Calculated properties

## AlB3N4 in C2/m, +0.5% biaxial strain in the (001) plane
rVV10 results
calculated E_gap: 2.81 eV

## rock salt TaC in Fm-3m
LDA results
calculated E_gap: 0.00 eV

## GaIn2P3 in Imm2, -2.4% uniaxial strain along [001]
r2SCAN results
calculated E_gap: 1.31 eV

## MgHg2SnO5 in P3m1
PBE+D3(BJ) results
calculated E_gap: 0.00 eV

## Al2GaInP4 in Pmm2
HSE06@PBE results
calculated E_gap: 2.26 eV

## zinc blende BP in F-43m
GW (G₀W₀@PBE) results
calculated E_gap: 1.90 eV
expt.: band gap = 2.1 eV (indirect)

## AlCu2ScO4 in P-3m1
r2SCAN results
calculated E_gap: 2.20 eV

## HfZrSr2O6 in P4/mmm, at 16 GPa
PBE results
calculated E_gap: 3.66 eV

## cubic PbF2
HSE06 results
calculated E_gap: 5.58 eV
expt.: band gap = 5.0 eV (cubic)

## Hf3Al4C6 in R-3m, +0.75% biaxial strain in the (0001) plane
r2SCAN results
calculated E_gap: 0.00 eV

## NaSb2NbO6 in P4mm, at 4 GPa
GW (G₀W₀@PBE) results
calculated E_gap: 1.22 eV

## AlInCu2O4 in P-3m1
HSE06 results
calculated E_gap: 2.06 eV

## InB2P3 in R3, -1% biaxial strain in the (11-20) plane
HSE06@PBE results
calculated E_gap: 1.06 eV

## SnO2, isolated sheet
PBEsol results
calculated E_gap: 2.55 eV

## cuprite (Cu2O), +4.5% uniaxial strain along [110], other dimensions held
HSE06 results
calculated E_gap: 1.91 eV
expt.: unstrained Cu2O (Pn-3m): band gap = 2.0 eV (bulk)

## Ti2ZnCdO6 in R3, -1% biaxial strain in the (0001) plane
PBEsol results
calculated E_gap: 3.06 eV

## Cd10SSe9 in Cm, +1.5% shear strain between [010] and [100]
r2SCAN results
calculated E_gap: 1.08 eV

## Al3ScN4 in Pm-3m, +3% uniaxial strain along [110], other dimensions held
GW (G₀W₀@PBE) results
calculated E_gap: 3.28 eV

## VMo2WTe8 in Pm, +0.5% biaxial strain in the (001) plane
PBE+D3(BJ) results
calculated E_gap: 0.00 eV

## Al2Nb3Ti3C4 in P-3m1
optB86b-vdW results
calculated E_gap: 0.00 eV

## MgSrF4 in P4/mmm
GW (G₀W₀@PBE) results
calculated E_gap: 9.09 eV

## Zn2SSe in Cm
PBEsol results
calculated E_gap: 1.59 eV

## GaNi2Ru in Fm-3m, at 8 GPa
PBEsol results
calculated E_gap: 0.00 eV

## TaCu3Se4 in P-43m
LDA results
calculated E_gap: 1.53 eV
expt.: band gap = 2.35 eV

## AlBN2 in P3m1, +1.5% biaxial strain in the (0001) plane
r2SCAN results
calculated E_gap: 4.91 eV

## PtMn in P4/mmm, +1.5% shear strain between [100] and [001]
LDA results
calculated E_gap: 0.00 eV
expt.: unstrained PtMn (P4/mmm): band gap = 0 eV (metallic, no gap)

## TiNaNBr in R3m, +3% biaxial strain in the (0001) plane, other dimensions held
PBEsol results
calculated E_gap: 0.00 eV

## InScYN3 in P3m1
HSE06 results
calculated E_gap: 2.14 eV

## Pt2YSi2 in I4/mmm
AM05 results
calculated E_gap: 0.00 eV
expt.: Pt2YSi2 (P4/nmm): band gap = 0 eV (a metal, no gap)

## CdSr3F8 in Pm-3m
HSE06@PBE results
calculated E_gap: 6.83 eV

## w-BN in P63mc
GW (G₀W₀@LDA) results
calculated E_gap: 7.02 eV
expt.: BN (P63/mmc): optical gap = 5.96 eV (luminescence excitation)

## Sc2PCl in Fmmm
LDA (VWN) results
calculated E_gap: 0.00 eV